Compound & Symmetry & System & Theory & Volume per atom [Å³ per atom] & expt. \\
\hline
PbMg$_{3}$Ga$_{8}$Sn$_{4}$N$_{16}$ & I$\bar{4}$m2, tetragonal & without spin polarization & r2SCANh & 13 & - \\
Co$_{14}$Pt & P4$_{2}$/mnm, tetragonal & - & r2SCAN & 11 & - \\
RhBiSb & P21/c & - & r2SCAN & 24 & - \\
cubic Laves phase ZrZn$_{2}$ & - & - & r2SCAN & 17 & volume = 16.86 Å³/atom (diffraction) \\
LiSr$_{2}$Rh & R3m, rhombohedral & - & r2SCAN+rVV10 & 31 & - \\
CdZn2TeSe2 & Cmc21 & - & r2SCAN+rVV10 & 26 & - \\
L21 Pd$_{2}$ZrIn & - & - & r2SCAN & 18 & - \\
SrV$_{4}$O$_{9}$ & P4/n, tetragonal & - & r2SCANh & 13 & volume = 13.19 Å³/atom (diffraction) \\
Sc$_{2}$NbN$_{3}$ & P$\bar{3}$m1, trigonal & - & r2SCAN & 11 & - \\
Ho$_{3}$PdGe$_{3}$ & C2/m, monoclinic & - & r2SCAN & 21 & - \\
Hf16Mo16C31F & R3m & no spin & r2SCAN & 11 & - \\
Zn2TeS & Cm & - & r2SCAN & 24 & - \\